DFT results

formula	space group	system	theory	remark	result	measured
Ti2N2Se	#194	-	HSE06	doubtful	calculated minimum direct band gap 1.400 eV	-
rhombohedral boron nitride	-	under an applied pressure of 1.5 GPa	B3LYP	-	calculated minimum direct band gap 6.483 eV	BN (hexagonal (h-BN), P63/mmc): smallest direct gap 6.4 eV (film, 300 K, photocurrent spectroscopy)
CsKS	Pnma	-	PBEsol	-	calculated minimum direct band gap 2.476 eV	-
SeOH2	#29	under an applied pressure of 6 GPa	HSE06+D3	-	calculated minimum direct band gap 3.045 eV	-
CdZn5S6	#146	-	PBEsol+U	-	calculated minimum direct band gap 2.116 eV	-
ordered Ga0.625Al0.375P0.625As0.375	#6	-	r2SCAN	-	calculated minimum direct band gap 0.787 eV	-
LaBiAl2O6	#164	-	DD-r2SCANH	-	calculated minimum direct band gap 4.523 eV; median energy of optical excitations 9.957 eV	-
wurtz-stannite Cu2CdSiS4	-	under an applied pressure of 7.5 GPa	r2SCAN	-	calculated minimum direct band gap 1.782 eV	Cu2CdSiS4 (orthorhombic, Pmn21) at ambient pressure: band gap 2.45 eV
CS2	P42/mnm	at 1.5 GPa	r2SCAN0	-	calculated minimum direct band gap 4.371 eV	-
CsMg3ZnPAs2	#25	-1.5% (010) biaxial strain	SCAN0	-	calculated minimum direct band gap 2.480 eV; median energy of optical excitations 5.733 eV	-
In4Ga2P5As	#156	uniaxial strain ε = +1.5% along [1-100]	r2SCANh	-	calculated minimum direct band gap 0.932 eV	-
HfZr2S5Te	#1	+1% (001) biaxial strain	HSE06+D3	-	calculated minimum direct band gap 1.921 eV; harmonic average of the effective mass of holes over crystal directions 0.405 mₑ; E_strained − E_unstrained 2.052 meV atom⁻¹; average in-plane normal stress (+ tensile, − compressive) 1.385 GPa	-
ordered Si0.75Ge0.25C	#38	under an applied pressure of 12 GPa	GFN1-xTB (tight binding)	-	calculated minimum direct band gap 3.427 eV	-
C2I6Se	P21/m	at 3 GPa	HSE06+D3(BJ)	-	calculated minimum direct band gap 0.559 eV	-
NaLaIn2I6	#146	uniaxial strain ε = -4.5% along [0001]	r2SCAN	-	calculated minimum direct band gap 2.937 eV	-
Pb2BiTaO6	#12	-	HSE06@PBE	-	calculated minimum direct band gap 3.237 eV	-
LiC2O2	#12	-	HSE06	-	calculated minimum direct band gap 4.102 eV	-
C16H11IO	#1	-	PBEsol+D3(BJ)	-	calculated minimum direct band gap 2.111 eV	-
Ga6PAs5	#146	-	HSE06	-	calculated minimum direct band gap 1.551 eV; median energy of optical excitations 4.885 eV	-
ordered Os2Si1.5Ge1.5	#21	-	r2SCAN	-	calculated minimum direct band gap 0.902 eV	-
ordered Mg0.2Hg0.4Zn0.4Se	#160	fixed CdHg2Zn2Se5 cell	HSE06	-	calculated minimum direct band gap 0.824 eV	-
rhombohedral Ba2BiSbO6	-	-	HSE06	-	calculated minimum direct band gap 4.003 eV; median energy of optical excitations 9.061 eV	-
thortveitite-type zinc pyrovanadate	-	[010], [100] shear strain component = +3.6%	DD-RSH-CAM	-	calculated minimum direct band gap 5.560 eV	-
magnesium zirconate (MgZrO3)	#148	-	HSE12s	-	calculated minimum direct band gap 6.642 eV	-